Computed values

[PBEsol] A7 antimony, +2% (0001) biaxial strain, out-of-plane dimension fixed (remark: without LO-TO splitting): highest-frequency Γ mode without LO–TO splitting = 135 cm^-1 [observed: unstrained Sb (rhombohedral beta-antimony, R-3m): highest zone-centre phonon = 150.1 cm⁻¹ (Raman microscopy)]
[SevenNet-l3i5 (machine-learned potential)] Al1 O6 Sc3 (R3) (remark: without LO-TO splitting): highest-frequency Γ mode without LO–TO splitting = 645 cm^-1
[Stillinger-Weber (force field)] Cd5 S5 Se1 Zn1 (P2) (remark: without LO-TO splitting): highest-frequency Γ mode without LO–TO splitting = 416 cm^-1
[PBEsol] B2 VRu (Pm-3m) (remark: without LO-TO splitting): highest-frequency Γ mode without LO–TO splitting = 91 cm^-1
[r²SCAN+rVV10] InS (C2/m), +0.5% biaxial strain in the (001) plane (remark: without LO-TO splitting): highest-frequency Γ mode without LO–TO splitting = 300 cm^-1 [observed: unstrained InS (Pnnm): highest zone-centre phonon = 317.6 cm⁻¹ (single crystal, 300 K, Raman scattering)]
[SevenNet-0 (machine-learned potential)] LaScAl2O6 (R32) (remark: without LO-TO splitting): highest-frequency Γ mode without LO–TO splitting = 750 cm^-1
[PBEsol] 4H diamond (carbon) (remark: without LO-TO splitting): highest-frequency Γ mode without LO–TO splitting = 1316 cm^-1 [observed: C (diamond, Fd-3m): highest zone-centre phonon = 1331 cm⁻¹ (Raman)]
[PET-OMAD-S (machine-learned potential)] Ru4GeSi3 (R3) (remark: without LO-TO splitting): highest-frequency Γ mode without LO–TO splitting = 426 cm^-1
[PET-OMat-S (machine-learned potential)] Cd1 Co3 O4 (Cm) (remark: not the ground state; without LO-TO splitting): highest-frequency Γ mode without LO–TO splitting = 501 cm^-1
[PET-OMat-S+D3(BJ) (machine-learned potential)] Ge5 N8 Si1 (R3̄m) (remark: without LO-TO splitting): highest-frequency Γ mode without LO–TO splitting = 836 cm^-1
[MACE-MPA-0 (machine-learned potential)] Ca1 Ni1 O2 (R3̄m) (remark: without LO-TO splitting): highest-frequency Γ mode without LO–TO splitting = 517 cm^-1
[PBEsol] boron antimonide, 2D form (remark: without LO-TO splitting): highest-frequency Γ mode without LO–TO splitting = 725 cm^-1
[LDA] CdPbS2 (P-4m2), on the lattice of CdHgS2 (remark: without LO-TO splitting): highest-frequency Γ mode without LO–TO splitting = 341 cm^-1
[MACE-MPA-0 (machine-learned potential)] Cd2 Mg1 O5 Zn2 (C2/m) (remark: without LO-TO splitting): highest-frequency Γ mode without LO–TO splitting = 467 cm^-1
[PBEsol] strontium hafnate (P4mm) (remark: without LO-TO splitting): highest-frequency Γ mode without LO–TO splitting = 594 cm^-1
[PET-OMAD-S (machine-learned potential)] Sr2BN2I (R-3m) (remark: without LO-TO splitting): highest-frequency Γ mode without LO–TO splitting = 1705 cm^-1